First-principles data

At the MACE-MPA-0 (machine-learned potential) level, smithsonite (ZnCO3) (R-3c) (remark: without LO-TO splitting) shows a highest-frequency Γ mode without LO–TO splitting of 1362 cm^-1. Experiment gives ZnCO3 (R-3c) a highest zone-centre phonon of 1408 cm⁻¹ (powder, Raman).